Computed values

Formula; Symmetry; Case; lab value; Functional; Remark; Result
trigonal PtSi3; P-3m1; -; -; DFT (r2SCAN); -; "density ρ 6.59 g cm⁻³; decomposition energy ΔEd (compound minus competing phases) 19 meV atom⁻¹; E_coh 5.25 eV per atom; density of states at the Fermi level 0.16 per eV per atom"
tetragonal Sc2NiCu; P4/mmm; -; -; DFT (r2SCAN); -; formation energy from the elements -0.37 eV per atom
YC; Pna21; -; -; r2SCAN+rVV10; -; mean atomic volume 16.9 Å3/atom
rhombohedral Y6RhO12; R-3; -; -; DFT (r2SCAN); -; "G 68 GPa; Young modulus 177 GPa"
tetragonal La2CdS4; I-42d; -; -; DFT (r2SCAN); -; formation energy from the elements -1.95 eV per atom
orthorhombic Th2Fe3Si4; Cmcm; -; -; DFT (r2SCAN); -; magnetic moment per atom 0.00 Bohr magnetons per atom
orthorhombic HoNiPb2; Cmcm; no spin; -; DFT (r2SCAN); -; "density ρ 11.13 g cm⁻³; density of states at the Fermi level 0.408 per eV per atom"
tetragonal RuOs2O6; P4_2/mnm; -; -; DFT (r2SCAN); -; density of states at the Fermi level 0.386 per eV per atom
triclinic CsSrSi2NH6F22; P1; -; -; DFT (r2SCAN); -; incompressibility 16 GPa
tetragonal KCuMnF6; P4_2/mmc; -; -; r2SCAN+U; -; calculated Eg 0.45 eV
orthorhombic Cs3MgInSn3; P2_12_12_1; -; -; HSEsol; -; magnetic moment per atom 0.00 Bohr magnetons per atom
orthorhombic CdZn2Te3; Cmc2_1; -; -; hybrid DFT (HSE06); -; "calculated minimum direct band gap 1.93 eV; density ρ 5.59 g cm⁻³; decomposition energy ΔEd (compound minus competing phases) 8 meV atom⁻¹"
monoclinic YFeCuGe2; P2_1/m; -; -; DFT-PBEsol; the magnetic order is undecided; "largest atom-resolved magnetic moment 1.47 μB; magnetization 0.00 T; absolute DOS spin polarization at EF 0.00 %; energy advantage of parallel spin alignment over the best alternative arrangement 0.0 meV per magnetic atom"
tetragonal YMnC; P4_2/nnm; (100) facet; -; DFT (r2SCAN); -; surface energy σ 1.66 J/m2
monoclinic Cr2V3S4; Cm; -; -; DFT (r2SCAN); -; "density ρ 4.45 g cm⁻³; decomposition energy ΔEd (compound minus competing phases) 170 meV atom⁻¹; E_coh 4.56 eV per atom; density of states at the Fermi level 0.37 per eV per atom"
beta-BeO; -; -; BeO (P63mc): cohesive energy 6.09 eV per atom, formation enthalpy -609.4 kJ/mol (298 K, Kubaschewski thermochemical tables); the RPA on formation and cohesion (on r2SCAN's orbitals); -; "cohesive energy E_coh from ACFDT-RPA 5.88 eV per atom; ΔEf^RPA -3.05 eV per atom"
monoclinic HfMoO4; P2_1/c; -; -; r2SCAN+U; -; mean atomic volume 11.9 Å3/atom
monoclinic Sc3NbFe4Co2Be2; Cm; -; -; BEEF-vdW; -; mean atomic volume 13.4 Å3/atom
monoclinic Al2Se3; C2/m; no spin; Al2Se3 (phase not stated): formation enthalpy -135.5 kcal/mol (298 K, combustion microbomb calorimetry); r2SCAN+rVV10; -; formation energy from the elements -0.95 eV per atom
Fe3MoO6; Ia-3; -; -; r2SCAN+U; -; mean atomic volume 10.9 Å3/atom
Ba6Hf3TaMoTcO18; P63mc; -; -; DFT (r2SCAN); -; "largest atom-resolved magnetic moment 1.37 μB; magnetization 0.00 T; energy advantage of parallel spin alignment over the best alternative arrangement -63 meV per magnetic atom"
trigonal Ni2TeO6; P312; -; -; DFT (r2SCAN); -; incompressibility 55 GPa
SnMo2O5; C2/c; -; -; r2SCAN+rVV10; -; mean atomic volume 13.3 Å3/atom
Ni3BeSi4; P-1; -; -; DFT (r2SCAN); -; "G 87 GPa; Young modulus 224 GPa"